| Formula | Space group | Case | observed | Method | Remark | Result |
|---|---|---|---|---|---|---|
| Hg2 Na3 | P4_2/mnm, No. 136 | spin polarisation off | Hg2 Na3 (P42/mnm): volume 28.31 Å³/atom (diffraction) | DFT-PBE | - | cell volume per atom 28.9 A^3/atom |
| Mn1 Sn1 | P4/mmm, No. 123 | - | - | DFT-r2SCAN | - | ρ 7.25 g cm⁻³; cohesive energy per atom 3.16 eV atom⁻¹; DOS at E_F 0.52 per eV per atom |
| Nb3 Se4 | P6_3/m, No. 176 | - | - | DFT-r2SCAN | - | ρ 6.41 g cm⁻³; energy relative to the most stable decomposition products -59 meV per atom; cohesive energy per atom 5.23 eV atom⁻¹; DOS at E_F 0.46 per eV per atom |
| Br2 Li5 N1 | P4/mmm, No. 123 | - | - | DFT-PBE | - | cell volume per atom 20.7 A^3/atom |
| Al1 La1 | Cmcm, No. 63 | - | - | DFT-r2SCAN | - | cell volume per atom 26.6 A^3/atom |
| Ag1 Li1 O4 V1 | Imma, No. 74 | - | - | r2SCAN+U | the magnetic order is undecided | maximum on-site magnetic moment 0.46 Bohr magnetons; volume magnetization μ_0M 0.14 T; magnetic energy difference ΔE = E_other − E_FM (lowest-energy other order) 1 meV per magnetic atom |
| Mn2Be3Ga | R-3m | - | - | DFT-r2SCAN | - | formation energy from the elements -0.17 eV atom⁻¹ |
| Ge2 Np1 Pt2 | P2_1/c, No. 14 | - | - | DFT-PBEsol | - | cell volume per atom 18.2 A^3/atom |